high-temperature BaO3Si, phosphorus-for-silicon substitution (P_Si); DFT-HSE06; transition level above valence band (+1/-1) 5.02 eV; transition level below conduction band (+1/-1) 1.37 eV
(101)-oriented InPPt5 surface (space group No. 123), terminated by Pt over Pt and Pt; DFT-r2SCAN; work function 4.93 eV
zinc-blende InP (space group F-43m), Zn on In's site next to a vacancy of In; DFT-HSE06 (remark: Zn_In–v_In(0) can rearrange into a lower defect; the host may rearrange around Zn_In–v_In(0); Zn_In–v_In can rearrange into a lower defect; v_In(0) can rearrange into a lower defect; the host may rearrange around v_In(0); v_In can rearrange into a lower defect); binding energy (positive if they attract) (Zn_In(-1) + v_In(0) + h⁺ → Zn_In–v_In(0)) 2.03 eV
(10-10)-oriented SrZn5 surface (space group No. 191), terminated by a half layer of SrZn over Zn; DFT-r2SCAN; surface energy 1.00 J/m²
hexagonal La2O3 (space group No. 164), vacancy on the lanthanum sublattice (V_La); PBE0 (remark: the host may rearrange around v_La(0); the host may rearrange around v_La(-1)); transition level above valence band (0/-1) 1.46 eV
α-quartz O2Si, carbon–vacancy pair moving on the oxygen sublattice, -2 charge state; DFT-HSE06 (remark: The r2SCAN search in the smaller supercell gave a path whose top lies 0.4 eV above this path's highest saddle in that same cell; In r2SCAN a form with the empty site further from the guest, or the host further rearranged, lies up to 0.8 eV below the lowest compact form; The r2SCAN search in 72 sites also met a path whose top is at only about 4.2 eV; The lowest form's or the saddle's largest moves, in the smaller cell and then in HSE06, add up to over 0.8 Å, so HSE06's value is less sure; In earlier runs, with structures that HSE06 relaxed itself, its barrier was 4.41 eV, so r2SCAN's may not suit this or the later methods; this method missed its lab check); migration barrier (along [0 0 1]) 4.52 eV
Ga0.75Al1.25O3 (space group R-3c), random alloy; DFT-r2SCAN; mean nearest neighbour distances (Ga–O) 1.99 Å; mean nearest neighbour distances (Al–O) 1.92 Å
Ba3Sr3Sb2N2 (space group P63/mmc), Sr vacancy; DFT-HSE06 (remark: further charges may be stable); transition level above valence band (0/-1) 0.00 eV; transition level below conduction band (0/-1) 1.34 eV; transition level above valence band (-1/-2) 0.02 eV; transition level below conduction band (-1/-2) 1.33 eV
C6H5Cl2NaO4S (space group No. 14), vacancy on the hydrogen sublattice (V_H), Wyckoff position 4e at (0.26, 0.67, 0.75); DFT-HSE06; transition level above valence band (0/-1) 3.30 eV; transition level below conduction band (0/-1) 1.49 eV
(010)-oriented BiO6VZn2 surface (space group No. 2), terminated by ZnO over O; DFT-r2SCAN; outer atoms move out from slab middle (O) -0.12 Å; outer atoms move out from slab middle (Zn) -0.97 Å
PdPtSr6 (space group No. 38); r2SCAN+rVV10; states at Fermi level with spin-orbit coupling 0.44 per eV per atom
(101)-oriented chalcopyrite AgAlTe2 surface, terminated by Ag over Te, from the bulk band edges; DFT-HSE06; ionization potential 5.54 eV
(010)-oriented O2Sr surface (space group No. 62), terminated by O2Sr over O2Sr, from the bulk band edges; DFT-HSE06; ionization potential 4.80 eV
(110)-oriented Cu3Au-type Pt3Ti surface, terminated by a half layer of Pt over TiPt; DFT-r2SCAN; work function 4.95 eV [measured: Pt3Ti (Pm-3m): work function 5.02 eV (single crystal, (111) face, ultraviolet photoelectron spectroscopy)]
AlN, defect pair of a gallium-for-aluminum substitution and a carbon-for-nitrogen substitution (Ga_Al–C_N); DFT-HSE06; metastable transition level above valence band (+4/+3) 0.34 eV; metastable transition level below conduction band (+4/+3) 5.26 eV; metastable transition level above valence band (+3/+2) 0.86 eV; metastable transition level below conduction band (+3/+2) 4.74 eV
(001)-oriented B4Mn2Ta surface (space group No. 71), terminated by Mn over B; DFT-r2SCAN; work function 3.40 eV
Ni0.746Cu0.254 (space group No. 225), random substitutional alloy; DFT-r2SCAN; volume 10.7 Å³ per atom
(11-1)-oriented O6Sb2U surface (space group No. 12), terminated by 2 O over O, from the bulk band edges; DFT-HSE06; ionization potential 6.59 eV
(10-14)-oriented PbSnTe2 surface (space group No. 160), terminated by Pb over Te, from the bulk band edges; r2SCAN+rVV10; ionization potential 4.43 eV
(110)-oriented double perovskite Ba2InO6Ta surface, terminated by 2 O over Ba2InTaO2, from the bulk band edges; DFT-HSE06; electron affinity 1.13 eV
Ag2CrO2(PO4) (space group C2/m); DFT-r2SCAN; volume 12.2 Å³ per atom
Sc3RuC4 (space group C2/m), (20-1) surface, ending in half a plane of Sc over 2 C, Sc and Ru; DFT-r2SCAN; work function 3.69 eV
BN (space group F-43m), Al on B's site, in the growth that favours it most; r2SCAN with HSE06 band edges; formation energy with Fermi level at valence band top (charge 0) 3.00 eV
monoclinic ZrO2 (space group P21/c), Mg on Zr's site next to Nb on Zr's site; PBE0 (remark: the host may rearrange around Mg_Zr–Nb_Zr(+2); the host may rearrange around Mg_Zr–Nb_Zr(+1)); transition level above valence band (+2/+1) 0.92 eV
aragonite-type CO3Pb, interstitial oxygen (O_i), at the chemical potential limit most favorable to the defect; r2SCAN with HSE06 band edges; formation energy with Fermi level in mid gap 1.63 eV
Ga4GeSb2Te (space group No. 121), antisite antimony on the germanium sublattice (Sb_Ge); r2SCAN+rVV10 with HSE06 band edges; transition level above valence band (+1/0) 0.90 eV; transition level below conduction band (+1/0) 0.01 eV
(10-10)-oriented HoD3-type H3Sm surface, terminated by H over SmH2, from the bulk band edges; DFT-HSE06 (remark: 4f levels left out); electron affinity 2.43 eV
(10-1)-oriented Ni3O16P4Sn surface (space group No. 6), terminated by a half layer of O over NiO, from the bulk band edges; DFT-HSE06; electron affinity 7.48 eV
α-MnSe (space group Fm-3m), (311) surface, ending in half a plane of Se over Mn, from the bulk band edges; DFT-r2SCAN; electron affinity 3.69 eV
CePtAl4Ge2 (space group R-3m), (0001) surface, ending in Al over Ge; DFT-r2SCAN; work function 4.09 eV
BeCu2S4Sn (space group No. 121), aluminum-for-tin substitution (Al_Sn), at the chemical potential limit most favorable to the defect; r2SCAN with HSE06 band edges; formation energy with Fermi level in mid gap 0.33 eV
CsO12Se2Ta3 (space group No. 164), carbon-for-oxygen substitution (C_O), Wyckoff site 6i, x = 0.49, y = 0.51, z = 0.82; DFT-HSE06 (remark: further charges may be stable); transition level above valence band (+4/+2) 2.58 eV; transition level below conduction band (+4/+2) 1.56 eV; transition level above valence band (+2/-2) 3.38 eV; transition level below conduction band (+2/-2) 0.77 eV